Calculated properties

[r2SCAN+SOC] Ca5Pd4Au (P4/mmm), neutral Ca vacancy (site 2 of 3), 40-atom cell, from the pure elements (remark: doubtful: it includes the strain energy of another functional's geometry): energy of formation = 2.70 eV
[DFT-r2SCAN] orthorhombic K2PdS2 (Cmc21, No. 36): volume per atom = 24.9 Å3/atom
[HISS+SOC] rhombohedral ordered Mg0.5Cd0.5Se0.5Te0.5(11-20) (R3m, No. 160), d_slab = 8.8 Å: computed E_gap = 2.88 eV
[DFT (LDA)] orthorhombic Ti2NbSn(110) (Cmcm, No. 63), d_slab = 10.4 Å: WF = 4.04 eV
[SevenNet-l3i5 (machine-learned potential)] rhombohedral Sc4Pt2Ag(0001) (R-3m, No. 166), d_slab = 22.2 Å: surface energy γ = 0.85 J m-2
[DFT-HSE06] triclinic Y6Sb2As3Te (P-1, No. 2), Mo on the Sb site (MoSb), 1 of 6 replaced (remark: doubtful): total magnetic moment per cell = 2.674 μB
[r2SCAN+SOC] SrPtAs (P-6m2): computed E_gap = 0.00 eV; vs experimental value: SrPtAs (P63/mmc): band gap 0 eV (a metal, no gap)
[DFT-HSE06] tetragonal ordered LaPt2Ga1.5Al0.5 (P-4m2, No. 115), Ca on the La site (CaLa), 1 of 8 replaced: near-Fermi-level density of states (DOS, window half-width ≈ 0.4 eV) = 0.485 states/eV per atom